According to HSE06+D3, C20Cl14N4 [P-1] (at 3 GPa) has a mean atomic volume of 15.0 Å³ per atom.
At the r²SCAN+rVV10 level, FeRu₅Sn₆ [No. 12] shows a mean atomic volume of 19.3 Å³ per atom.
At the CHGNet 0.3.0 (machine-learned potential) level, Sr₄AgCu₃ [No. 25] (-0.5% uniaxial deformation along [100]) shows a mean atomic volume of 29.5 Å³ per atom.
When Ba2ZnWO6 (Fm-3m) is measured, the volume is 13.37 Å³/atom (diffraction). At the PET-OMAD-S+D3(BJ) (machine-learned potential) level, double perovskite Ba₂ZnWO₆ shows a mean atomic volume of 13.0 Å³ per atom.
According to r2SCAN, MgAg₂SnS₄ [No. 111] has a mean atomic volume of 23.8 Å³ per atom.
In experiments on CuSO4 (Pnma), the volume is 11.27 Å³/atom (100 K, diffraction). At the rMS-RPBEl level, CuSO4 [I-4] (remark: doubtful: it relaxed to a cell whose proportions differ from the given one's by over 8%) shows a mean atomic volume of 14.3 Å³ per atom.
According to PBEsol, Rh₅Ni₃ [No. 65] has a mean atomic volume of 12.5 Å³ per atom.
At the r2SCAN level, Ir₁₂Co₂Ni [No. 87] (remark: doubtful) shows a mean atomic volume of 13.7 Å³ per atom.